{"formula": "In3Al2NAs4", "sg": "R3m", "case": "(010) surface, 8.1 Å film", "xc": "PET-OMAD-S (machine-learned potential)", "surface energy γ [J/m^2]": 0.5}
{"formula": "Al₃PAs₂", "sg": "P3m1", "case": "(112̄0) surface, 8.0 Å film", "xc": "PBE+D3(BJ)", "remark": "doubtful: it includes the strain energy of another functional's geometry", "surface energy γ [J/m^2]": 1.0}
{"formula": "In2Ga2N3As", "sg": "Pm", "case": "neutral N vacancy (site 3 of 3), 32-atom cell", "xc": "RPBE", "calculated energy separation between the highest filled and lowest empty states [eV]": 0.000}
{"formula": "bismuth oxyselenide", "sg": "I4/mmm", "case": "P atom occupying a Se lattice site, 1 in 5", "xc": "PBE", "largest local spin magnetic moment μ_spin [μB]": 0.231}
{"formula": "TiRuNiAl", "sg": "P4mm", "case": "(110) surface, 6.4 Å film", "xc": "LDA", "mean density of states in a window of roughly ±0.2 eV centred on E_F [states/eV per atom]": 0.490}
{"formula": "MnGa", "case": "thin film exposing the (110) face, about 9 Å thick ({100} on the underlying cubic axes), with Pt for the outermost Ga", "xc": "LDA", "vacuum work function [eV]": 5.2}
{"formula": "W₂S₃Se", "sg": "Cm", "case": "two-dimensional (2D) nanosheet, 5 layers", "xc": "PBE+D3(BJ)", "remark": "doubtful", "vacuum work function [eV]": 5.5}
{"formula": "NiO₈Cl₂", "sg": "R3̄", "case": "two-dimensional (2D) nanosheet, 1 layer", "xc": "rev-vdW-DF2", "cleavage energy E_cl [J/m^2]": 0.1}
{"formula": "hafnium(IV) selenide", "sg": "P2₁/c", "case": "(001) surface, 9.9 Å film", "xc": "HSE06@PBE", "valence band maximum below the vacuum level [eV]": 5.7}
{"formula": "Ni₂AuAg", "sg": "C2/m", "case": "(010) surface, 6.9 Å film", "xc": "PBE", "average nearest-neighbor distance [angstrom]": 2.552, "z_max − z_min of the slab's atomic positions [angstrom]": 5.758, "min. internuclear distance [angstrom]": 2.403}
{"formula": "half-Heusler LuNiSb", "sg": "F-43m", "xc": "r²SCAN+rVV10", "electron band mass [mₑ]": 0.69}
{"formula": "Ta2O5", "sg": "Cmmm", "case": "(010) surface, 19.5 Å film", "observed": "bulk Ta2O5 (Amm2): band gap 4.0 eV (powder, diffuse reflectance)", "xc": "HSE06@PBE", "calculated lowest direct band-gap energy E_dir [eV]": 3.877}
{"formula": "MoNi", "sg": "P4/nmm", "xc": "PBE", "remark": "without LO-TO splitting", "maximum zone-center phonon frequency (no LO-TO splitting) [cm-1]": 227}
{"formula": "TiCrCl6", "sg": "R3", "xc": "LDA", "remark": "doubtful: it includes the strain energy of another functional's geometry", "formation energy from the elements [eV/atom]": -1.6}
{"formula": "Sb₄S₃Se₃", "sg": "P2/m", "case": "two-dimensional (2D) nanosheet, 2 layers", "xc": "LDA", "electron band mass [mₑ]": 0.13}
{"formula": "MoGeSi", "sg": "I4mm", "xc": "LDA", "mean density of states in a window of roughly ±0.4 eV centred on E_F [states/eV per atom]": 0.199}